DFT results

PbTi2F10 (P-1) / r2SCAN / density ρ: 4.63 g/cc / signed distance to the hull of all other phases (positive above): -4 meV atom⁻¹ / cohesive energy: 5.03 eV/atom
Rb2MnF4 (I4/mmm) / r²SCAN+U / theoretical E_gap: 3.92 eV
Pb2TeO5 (#15) / r2SCAN / volume per atom: 14.8 Å³ per atom [observed: volume 14.66 Å³/atom (diffraction)]
calcium lutetium hafnium oxide (CaLu2HfO6) (#7) / r2SCAN / volume per atom: 12.9 Å³ per atom
rhombohedral arsenic telluride / PBE / volume per atom: 29.9 Å³ per atom [observed: As2Te3 (C2/m): volume 28.47 Å³/atom (diffraction)]
Cs4FeS2I2 (#12) / r²SCAN+rVV10 / density ρ: 3.96 g/cc / signed distance to the hull of all other phases (positive above): 86 meV atom⁻¹ / cohesive energy: 3.25 eV/atom
arsenopyrite-type RuAsS / r2SCAN / volume per atom: 16.2 Å³ per atom
BeMnF4 (I41/amd), double counting: following, kelvin: 600 / PBEsol+DMFT at 600 K / proportion of states on the magnetic ions at the poorer edge of the DMFT band gap, defined as 0 if the gap is absent or set by a broad band: 0.0 % / site-averaged persistent magnetic moment μ_Mn in DMFT: 4.9 Bohr magnetons